HISS run on tetragonal Sr2CoTcO6 [I4/m] (remark: not the ground state) finished: largest spin moment on one atom = 2.707 μB
AK13 run on wolframite NiWO4, In incorporated on the Ni sublattice, sublattice concentration 1/4 (remark: not the ground state) finished: computed widest gap near the Fermi level = 1.463 eV, computed gap between filled and empty levels = 0.000 eV [experiment: undoped NiWO4 (monoclinic wolframite, P2/c): band gap = 3.0 eV (powder, 300 K, optical absorption)]
r²SCAN run on trigonal Ta10Ga6C [P-31m], neutral vacancy on the Ta sublattice (site 2 of 3), supercell of 34 atoms finished: density of states within about 0.4 eV of the Fermi level = 0.438 states/eV per atom
DFT-LDA run on tetragonal Ca2PdH4 [I4/mmm], neutral vacancy on the Pd sublattice, 35-atom host supercell, chemical potentials taken from the elemental phases (remark: doubtful: it includes the strain energy of another functional's geometry) finished: defect formation energy = 1.76 eV